Simulation summary

At the GFN1-xTB (tight binding) level, B₂PAs (P4̄m2, tetragonal) (at p = 8 GPa) shows a calculated bandgap energy of 1.5 eV.
At the DFT-r2SCAN level, MgTiN₂ (R3̄m, rhombohedral) shows a mass density of 4.257 g/cc, a mean nearest-neighbour (NN) spacing of 2.110 Å, a lattice parameter a of 3.010 Å, a unit cell dimension c of 14.94 Å and an average distance from the Ti site to its 6 nearest neighbors of 2.080 Å.
In experiments on ZnS (P63mc), the volume is 19.71 Å³/atom (8-layer polytype, diffraction). According to Stillinger-Weber (force field), 8H-zinc sulfide (P6₃mc, hexagonal) has a V/N of 20 Å3/atom.
According to DFT-PBEsol, Zr₂Al (Amm2, orthorhombic) has a V/N of 20 Å3/atom.
At the DFT (LDA) level, AgCuAl₄ (P3m1, trigonal) (remark: doubtful) shows a density of states within about 0.2 eV of the Fermi energy of 0.344 states/eV per atom.
At the DFT-r2SCAN level, Y₂PtAl₃ (R3̄m, rhombohedral) shows a calculated bandgap energy of 0.0 eV.
According to DFT-r2SCAN, CsK₂Br₃ (I4/mmm, tetragonal) has a mass density of 3.035 g/cc, a mean nearest-neighbour (NN) spacing of 3.324 Å, a lattice parameter a of 4.900 Å, a unit cell dimension c of 20.54 Å and a min. NN distance for K of 3.257 Å.
According to DFT-PBEsol, CaAl2Si2-type BaCd2As2 (P-3m1) (at 1 GPa) has a V/N of 26 Å3/atom.
According to DFT-r2SCAN, NbFeSb (F-43m) (remark: without LO-TO splitting) has a maximum zone-center phonon frequency (no LO-TO splitting) of 266 cm⁻¹.
At the HSE06+D3(BJ) level, LuSbI₆ (C2, monoclinic) shows a lowest zone-center optical phonon frequency (negative if imaginary) of 38.62 cm⁻¹.
At the HSE06+D3(BJ) level, NbCdI₄ (C2/m, monoclinic) (remark: without LO-TO splitting) shows a maximum zone-center phonon frequency (no LO-TO splitting) of 226 cm⁻¹.
According to PET-OMat-S (machine-learned potential), Ca₄As₂HI (R3̄m, rhombohedral) (remark: without LO-TO splitting) has a maximum zone-center phonon frequency (no LO-TO splitting) of 650 cm⁻¹.